Computed values

1. CoSi2, (111) film, thickness ≈ 9 Å: PBEsol (remark: doubtful) height between the outermost atoms 7.516 Å
2. AgSeTl (010) (Pnma), 4.6 Å slab: r²SCAN ionization energy 4.0 eV
3. MgZn4S5 (I-4), (100) surface, 17.1 Å film: PBE calculated band gap 1.7 eV
4. 1T-S2Sn, sheet, 3 layers thick: PBE+D3(BJ) electron affinity 5.2 eV; vs expt.: S2Sn (P-3m1): electron affinity = 4.16 eV (single crystal, 300 K, slight surface contamination, possible band bending, XPS and IPES)
5. AlAs2Ga3P2 (Cm): revPBE calculated smallest direct gap 1.409 eV
6. Lu (0001) (P63/mmc), 8.0 Å slab: PBEsol density of states within about 0.2 eV of the Fermi level 2.132 states/eV per atom
7. AuMo2 (P-3m1): PBE (remark: doubtful: the cell and its end members may not have kept one structure) energy of mixing from Mo and Au in the Im-3m structure 434.6 meV/atom
8. NaLi3H4 (Pm-3m): vdW-DF-cx volume 10 Å³/atom
9. ordered Sn0.5Ge0.5O2 (010) (Cmmm), 13.1 Å slab: PBEsol mean distance to the nearest neighbour 1.933 Å, distance between the film's outermost nuclei 12.46 Å, shortest distance between two atoms 1.850 Å
10. zinc blende InP (110) (F-43m), 8.3 Å slab: PBEsol ionization energy 5.2 eV; vs expt.: ionisation energy = 5.68 eV (single crystal, (110) face, photoelectric threshold)
11. ordered InAs0.6Sb0.4 (100) (I-4m2), 4.4 Å slab: MACE-MPA-0+D3(BJ) (machine-learned potential) surface energy 0.6 J/m2
12. Co2Ni2Pd (110) (I4mm), 7.1 Å slab: EAM (force field) surface energy 1.8 J/m2
13. RuO2 (P42/mnm): PBE volume 11 Å³/atom; vs expt.: volume = 10.45 Å³/atom (diffraction)
14. CaGeHNi (100) (P4/nmm), 3.9 Å slab: MS2 work function 3.9 eV
15. Pt2S2SeTe (010) (Cm), 7.5 Å slab: LDA work function 5.4 eV
16. Ge3Si (P-1), neutral Si-on-Ge antisite (site 1 of 3), 32-atom cell: LDA mean outward shift of the defect site's first shell of neighbours -0.038 Å, largest shift of a host atom 0.038 Å
17. OTi (11-20) (P-6m2), 8.4 Å slab: LDA density of states within about 0.2 eV of the Fermi level 0.767 states/eV per atom
18. Ge2HfSn (11-20) (R3m), 17.4 Å slab: PBE (remark: doubtful: the cells may differ in a second way, such as a distortion that only some of them made, so their differences needn't come from the stated change) surface energy -1.0 J/m2
19. F2HK (I4/mcm): LDA lattice constant a 5.462 Å, lattice constant c 6.507 Å, density 2.672 g/cm³, mean distance to the nearest neighbour 1.519 Å, mean distance from K to its 8 nearest neighbours 2.645 Å; vs expt.: a = 5.67, c = 6.81 Å (diffraction), density = 2.37 g/cm³
20. ordered W0.5Mo0.5O3 (Imma): PBEsol volume 14 Å³/atom
21. ordered Zr0.5Ti0.5O2 (Cm), vanadium incorporated on the Ti sublattice (4-fold site), 25% V doping: LDA net spin moment of the cell 1 μB, largest spin moment on one atom 0.984 μB
22. Al2Li3, (10-11) film, ≈11-Å-thick layer, film plane {411} in the underlying cubic frame, outermost Li exchanged for Cd: rSCAN density of states within about 0.2 eV of the Fermi level 0.220 states/eV per atom
23. S4SnZr, sheet: LDA formation energy -1.0 eV/atom
24. TaW (P2/m), vanadium incorporated on the Ta sublattice (next to 2 Ta and 6 W), 1/16 substitution: PBEsol substitution energy 0.1 eV